With PET-OMAD-S+D3(BJ) (machine-learned potential), we obtain for CsPt2Se3 (R-3m) an atomic volume of 26 Å³/atom. Calculations on CdVF5 (Cmcm) with PBE+U yield an atomic volume of 15 Å³/atom. With r²SCAN, we obtain for Zr3Si3N8 (C2) (at 8 GPa) an atomic volume of 11 Å³/atom. With GGA-PBEsol, we obtain for Ba2TiZrO6 (P4/mmm) (at 4.5 GPa) an atomic volume of 13 Å³/atom. Calculations on Sr2FeVO6 (P4/mmm) (at 4 GPa) with GGA-PBEsol yield an atomic volume of 11 Å³/atom. In experiments on AsF5 (P63/mmc) at ambient pressure, the volume is 15.42 Å³/atom (diffraction). With SevenNet-l3i5+D3(BJ) (machine-learned potential), we obtain for AsF5 (I4/m) (at 0.5 GPa) an atomic volume of 13 Å³/atom. Calculations on Na3SbAs2I2 (Fmm2) with PET-OMAD-S (machine-learned potential) (remark: doubtful: it relaxed to a cell whose proportions differ from the given one's by over 8%) yield an atomic volume of 29 Å³/atom. With PET-MAD-S 1.6 (machine-learned potential), we obtain for BaSn2P2 (I4/mmm) an atomic volume of 29 Å³/atom. With DFT-LDA, we obtain for Cd6Se5Te (R3) ([0001] axis strained uniaxially by -2%) an atomic volume of 28 Å³/atom. With PW91, we obtain for Hg2STe (P3m1) ([0001] axis strained uniaxially by -1%) an atomic volume of 32 Å³/atom. When Rb2KScF6 (I4/m) is measured, the volume is 18.27 Å³/atom (240 K, diffraction). Calculations on tetragonal Rb2KScF6 with GGA-PBEsol yield an atomic volume of 18 Å³/atom. With MACE-MPA-0 (machine-learned potential), we obtain for ZrV4N5 (Immm) ([100] axis strained uniaxially by +2.4%) an atomic volume of 10 Å³/atom. Calculations on Mg2Zn4S3Te3 (P3m1) with GGA-PBEsol yield an atomic volume of 25 Å³/atom. With GGA-PBEsol, we obtain for TiTaC2 (P2/m) ([001] axis strained uniaxially by -1.5%) an atomic volume of 10 Å³/atom. Calculations on NaLaHf2O6 (Amm2) (at 6 GPa) with GGA-PBE yield an atomic volume of 13 Å³/atom. Calculations on Cr3Fe3Ge2 (Amm2) with PET-OMat-S (machine-learned potential) yield an atomic volume of 12 Å³/atom. With GGA-PBE, we obtain for Ta3SnS6 (P63/mcm) an atomic volume of 21 Å³/atom. With GFN1-xTB (tight binding), we obtain for wurtzite AlP (P63mc) an atomic volume of 22 Å³/atom. With GFN1-xTB (tight binding), we obtain for NbS2 (Pa-3) (at 8 GPa) an atomic volume of 16 Å³/atom. Calculations on Fe2CoNi (P4/mmm) ([100] axis strained uniaxially by -1.5%) with GGA-PBEsol yield an atomic volume of 11 Å³/atom. In experiments on unstrained GeSe (Pnma), the volume is 22.57 Å³/atom (diffraction). Calculations on α-GeSe (Pnma) (+2% biaxial strain in the (100) plane) with DFT-LDA yield an atomic volume of 22 Å³/atom. Calculations on ScCu2GaO4 (P-3m1) with GGA-PBE yield an atomic volume of 12 Å³/atom. With CHGNet 0.3.0 (machine-learned potential), we obtain for TeMoO6 (P4/mmm) (at 4.5 GPa) an atomic volume of 14 Å³/atom. With PBE+D3, we obtain for InAlAsSb (Pmm2) an atomic volume of 29 Å³/atom. Calculations on Zr3TiZnAl3 (Pm) with PET-OMat-S (machine-learned potential) yield an atomic volume of 18 Å³/atom. Calculations on cubic Rb2SnBr6 with GGA-PBEsol yield an atomic volume of 33 Å³/atom. In experiments on AgCuS (Cmcm), the volume is 18.00 Å³/atom (diffraction). With GGA-PBEsol, we obtain for AgCuS (Cmcm) an atomic volume of 18 Å³/atom. Calculations on Zr2MoN3 (P-3m1) with SevenNet-0 (machine-learned potential) yield an atomic volume of 12 Å³/atom. Calculations on GaAlP2 (Pmn21) with PBEsol+D3 yield an atomic volume of 20 Å³/atom. Calculations on Mg2Sn2S3Se (Cm) with SevenNet-l3i5 (machine-learned potential) yield an atomic volume of 23 Å³/atom. Calculations on Nb2W3 (Fmmm) ((001) in-plane biaxial strain of -1.5%) with PET-MAD-S 1.6 (machine-learned potential) yield an atomic volume of 16 Å³/atom. In experiments on unstrained Te (P3121), the volume is 34.00 Å³/atom (diffraction). Calculations on trigonal Te ((0001) in-plane biaxial strain of +2%) with PBE+D4 yield an atomic volume of 33 Å³/atom.